{"formula": "SnSi3CGe3", "sg": "R3m", "case": "neutral Ge vacancy (site 3 of 3), 32-atom cell", "xc": "PBEsol", "N(E) within ~0.4 eV of E_F [states/eV per atom]": 0.096}
{"formula": "zinc-blende InP", "sg": "F-43m", "case": "(110) surface, 12.5 Å film", "experiment": "electron affinity 4.4 eV ((110) face, derived from the photoelectric threshold)", "xc": "PBEsol+D3(BJ)", "E_vac − E_CBM [eV]": 4.12}
{"formula": "(10-10)-oriented wurtzite zinc oxide surface", "sg": "P63mc", "case": "11.4 Å film", "xc": "PBE", "surface energy γ [J/m^2]": 0.86}
{"formula": "ScSb3Se2Te4", "case": "neutral Te-on-Se antisite (3-fold site) in a sheet, 20-atom cell", "xc": "PBE", "remark": "doubtful", "ionization potential (IP) [eV]": 4.80}